First-principles data

Within HSE, In3Ga2P4As (space group I-4m2, No. 119) (remark: doubtful: it includes the strain energy of another functional's geometry) is found to have an enthalpy of formation of -0.4 eV/atom.
C6H2F4O2 (space group P21/c, No. 14) (biaxial ε∥ = +3%, (010) plane) was studied in r2SCAN+D3(BJ), where its minimum optical phonon frequency ω_min at the Γ point (imaginary modes negative) equals 41.76 1/cm.
Within r²SCAN, MgAuP (space group P63/mmc, No. 194) (at 4 GPa) is found to have an electronic density of states near the Fermi level (within about 0.2 eV) of 0.144 states/eV per atom.
Within r2SCAN-L, CaMgPt4 (space group F-43m) is found to have a calculated band gap of 0.0 eV.
Within GGA-PBEsol, HfV2WO10 (space group P4, No. 75) (at 10 GPa) is found to have a calculated lowest direct bandgap of 1.003 eV.
Ba8Cu3Au3Zn2 (space group Fmm2, No. 42) (ordered Fmm2 structure with 25% unlike-atom pairs) was studied in r2SCAN+SOC, where its electronic density of states near the Fermi level (within about 0.4 eV) equals 0.742 states/eV per atom.
paramontroseite VO2 (space group Pnma, No. 62) (+2% strain along [001], no Poisson relaxation) was studied in r²SCAN, where its electronic density of states near the Fermi level (within about 0.4 eV) equals 0.426 states/eV per atom, its spin polarisation of the electronic states near the Fermi level equals 99.95 %, its maximum local spin moment equals 0.855 μB, its energy difference ΔE with respect to the unstrained lattice equals 1.585 meV/atom and its stress along the uniaxial loading direction (positive for tension) equals 2.323 GPa.
Within HSE, CdTiO3 (space group Pna21) is found to have a calculated band gap of 3.8 eV. As measured, CdTiO3 (Pnma) has a band gap of 2.8 eV (powder, diffuse reflectance).
ZrNb2Pt (space group Ama2, No. 40) (at 6 GPa) was studied in SCAN, where its electronic density of states near the Fermi level (within about 0.2 eV) equals 0.568 states/eV per atom.
Within HSE, RbAgSiCl6 (space group P312, No. 149) (at 2 GPa) is found to have a mean atomic volume of 27 Å³/atom.
Within r2SCAN+rVV10, Nb2WReS8 (space group Pm, No. 6) is found to have an electronic density of states near the Fermi level (within about 0.4 eV) of 0.258 states/eV per atom and a relative energy vs. the Pmm2 ordering with 0% heteroatomic pairs of -106.8 meV/atom.
CdCl2-type CoCl2 (space group R-3m) was studied in M08-SO, where its maximum local spin moment equals 2.707 μB. Measurements on CoCl2 (R-3m) find an ordered moment of 3.1 μB (rhombohedral, for Co, neutron diffraction).